Within PET-OMat-S (machine-learned potential), SnSi2 [Cm] is found to have a volume of 24.9 Å^3/atom. Within AM05, TaAg2 [I4/mmm] (at 9 GPa) is found to have a volume of 15.9 Å^3/atom. δ′-NNb [P6_3/mmc] was studied in PET-MAD-S 1.6 (machine-learned potential), where its volume equals 10.7 Å^3/atom. As measured, it has a volume of 10.55 Å³/atom (diffraction). Within EAM (force field), β-Ti is found to have a volume of 17.8 Å^3/atom. When Ti (Im-3m) is measured, the volume is 17.68 Å³/atom (298 K, diffraction). HfMoSe4 [Cmmm] was studied in GGA-PBEsol, where its volume equals 23.0 Å^3/atom. Ge4O16Si2SnZr [Cm] (-1.6% axial strain in the [001] direction) was studied in r²SCAN, where its volume equals 9.6 Å^3/atom. Within GGA-PBEsol, AlC2Cr4Sn [P-6m2] is found to have a volume of 11.6 Å^3/atom. BiCaMg2P [P3m1] was studied in DFT-LDA, where its volume equals 24.4 Å^3/atom. AlAsGaIn2N3 [Cm] was studied in GGA-PBEsol, where its volume equals 15.4 Å^3/atom. Within GGA-PBE, NiRu [R-3m] ((0001) in-plane biaxial strain of -0.8%) is found to have a volume of 12.4 Å^3/atom. Mn2SSe [R-3m] ((0001) in-plane biaxial strain of +3%) was studied in r²SCAN, where its volume equals 19.2 Å^3/atom. Within r²SCAN+D3(BJ), Mg3SeTe2 [P3m1] is found to have a volume of 30.6 Å^3/atom.